First-principles data

We ran r2SCAN meta-GGA on Cd5MgSe3Te3 (space group No. 156) and found that its average volume per atom is 31.7 A^3/atom. We ran HSE06 hybrid DFT on ordered K0.5Na0.5CdBi (space group No. 99) and found that its average volume per atom is 32.2 A^3/atom. In the lab, unstrained PtTe2 (P-3m1) shows a volume of 24.43 Å³/atom (diffraction). When PtTe2 (space group P-3m1) (+0.5% uniaxial strain along [11-20]) is calculated with HSE12+SOC, the average volume per atom is 25.7 A^3/atom. Experimentally, MgS (Fm-3m) has a volume of 17.61 Å³/atom (diffraction). We ran r2SCAN meta-GGA on magnesium sulfide (space group No. 160) and found that its average volume per atom is 22.7 A^3/atom. When Cs4Cu3Ag (space group Pmm2) is calculated with r2SCAN+D3(BJ)-ATM, the average volume per atom is 38.5 A^3/atom. When Cs3Cu3As2 (space group R-3m) is calculated with r2SCAN+rVV10, the average volume per atom is 29.4 A^3/atom. When ordered Hf0.5Zr0.5S2 (space group No. 10) is calculated with SCAN+rVV10, the average volume per atom is 22.7 A^3/atom. We ran DFT (PBEsol) on Zn2SeTe (space group R3m) and found that its average volume per atom is 25.1 A^3/atom. When Pb4SnTe5 (lead tin telluride) (space group No. 166) is calculated with PET-OMAD-S (machine-learned potential), the average volume per atom is 32.9 A^3/atom. We ran r2SCAN+rVV10 on GeBi2SeTe3 (space group No. 160) and found that its average volume per atom is 31.2 A^3/atom. We ran vdW-DF2 on Sc3H2FBr3I3 (space group Cm) and found that its average volume per atom is 24.3 A^3/atom. When LiCd2InSe4 (lithium cadmium indium selenide) (space group No. 121) is calculated with DFT (PBEsol), the average volume per atom is 27.0 A^3/atom. Experiment gives As4S5 (P21/m) at ambient pressure a volume of 25.17 Å³/atom (diffraction). We ran PET-MAD-S 1.6+D3(BJ) (machine-learned potential) on As4S5 (space group P21/m) (at 4 GPa) and found that its average volume per atom is 21.4 A^3/atom. We ran PBEsol+D3(BJ) on ordered Mg0.5Zn0.5S0.75Se0.25 (space group No. 6) (-1.6% uniaxial strain parallel to [010]) and found that its average volume per atom is 20.9 A^3/atom. When Li2PbGeSe2S2 (space group Fmm2) is calculated with HSE06 hybrid DFT, the average volume per atom is 22.3 A^3/atom. When SrAg2Se2 (strontium silver selenide) (space group No. 164) is calculated with r2SCAN meta-GGA, the average volume per atom is 24.9 A^3/atom.